First-principles data

Task: estimate the r2SCAN+rVV10 result for a monoclinic Hg(C5H3N6)2·2H2O(10-1) slab in P2_1/c, No. 14.
Answer: specific surface energy 0.28 J/m2

Q: What does r2SCANh give for tetragonal NbBe8Sn7As16 in I-4, No. 82?
A: The calculated band gap is 0.70 eV.

Q: What does r²SCAN give for tetragonal Y3Si6N11 in P4bm, No. 100?
A: The bulk modulus K is 153 GPa.

Q: What does HSE give for orthorhombic La3PaO7 in Cmcm, No. 63?
A: The calculated smallest direct band-gap energy Eg,dir is 4.87 eV, the calculated density is 7.04 g/cm³ and the energy above the lowest-energy combination of other phases is 7 meV/atom.

Task: estimate the r²SCAN result for triclinic Gd2NBr3 in P-1, No. 2.
Answer: V/N 27.2 A^3/atom
As measured, it has a volume of 26.43 Å³/atom (diffraction).

Task: estimate the r2SCANh result for Sr15RhGe16O48 in Fmm2.
Answer: V/N 10.9 A^3/atom

Q: What does r²SCAN give for a tetragonal PtTl2(100) slab in I4/mcm, No. 140?
A: The DFT-r2SCAN CO adsorption energy is -0.89 eV.

Task: estimate the r²SCAN result for a D022 TiAl3(110) slab.
Answer: work function 4.18 eV

Task: estimate the r²SCAN result for tetragonal BiGa2S4 in P4/nnc, No. 126.
Answer: formation energy per atom -0.72 eV per atom

Q: What does r²SCAN give for PrIr2Zn4 in I4/mmm (remark: 4f moments left out)?
A: The total magnetic moment per atom is 0.00 μB/atom.

Q: What does r²SCAN give for rhombohedral Lu3BiO6 in R-3, No. 148?
A: The formation energy per atom is -3.11 eV per atom.

Q: What does HSE give for β-PbO?
A: The calculated band gap is 2.93 eV.
In the lab, PbO (Pbcm) shows a band gap of 2.8 eV (massicot).